Simulation summary

## Cs4WSO6 (P3)
PBE results
computed Eg (direct): 2.540 eV

## trigonal cadmium zinc selenide (Cd7ZnSe8) (P3m1)
PW91 results
computed Eg (direct): 0.718 eV

## ZnSiN2 (R3m), +1.5% biaxial strain in the (0001) plane
GW (G0W0@PBE) results
computed Eg (direct): 1.585 eV

## tetragonal AlPO4 (I-4), +2% biaxial strain parallel to (001), zero out-of-plane strain
GW (G0W0@PBE) results
computed Eg (direct): 8.924 eV

## triclinic YLaSiGeO7 (P1), (010) biaxial strain, ε = +2.4%
HSE06 results
computed Eg (direct): 6.076 eV

## cubic TiPtSn intermetallic (F-43m), fixed TiPtGe cell
PBE results
computed Eg (direct): 1.723 eV

## rhombohedral PbCdSeTe (R3m), fixed PbHgSeTe cell
AM05 results
remark: doubtful: the gap is so narrow that the bands may be crossed or inverted
computed Eg (direct): 0.823 eV

## CdMg3Te4 (Cm)
PBE0@PBE results
computed Eg (direct): 3.292 eV
measured: CdMg3Te4 (alloy, F-43m): band gap = 2.8 eV (film)

## hexagonal AsF5 (P6_3/mmc)
HSE06@PBE results
computed Eg (direct): 7.429 eV

## zinc-blende SiGe
HSE06 results
computed Eg (direct): 2.498 eV

## tetragonal copper sulfide (Cu2S) (P4_32_12), uniaxially strained by +1% along [110], zero transverse strain
PBEsol results
computed Eg (direct): 0.905 eV
measured: Cu2S (γ (chalcocite), P21/c): smallest direct gap = 1.7 eV (film, 300 K, transmission and reflection)

## orthorhombic InAl3P2As2 (Pmm2), under an applied pressure of 1 GPa
HSE06@PBE results
computed Eg (direct): 2.022 eV

## InSbS3, sheet, on the lattice of InSbSe3
PBE results
computed Eg (direct): 1.331 eV

## monoclinic magnesium tin zinc oxide (MgSnZn2O4) (Cm)
HSE06@PBE results
computed Eg (direct): 2.934 eV

## tetragonal cesium titanium fluoride (Cs3TiF7) (P4/mbm)
PBE results
computed Eg (direct): 3.148 eV

## h-BN (P63/mmc)
GFN1-xTB (tight binding) results
computed Eg (direct): 3.349 eV
measured: BN (hexagonal layered, P63/mmc): smallest direct gap = 6.36 eV (film, 300 K, photocurrent excitation spectroscopy)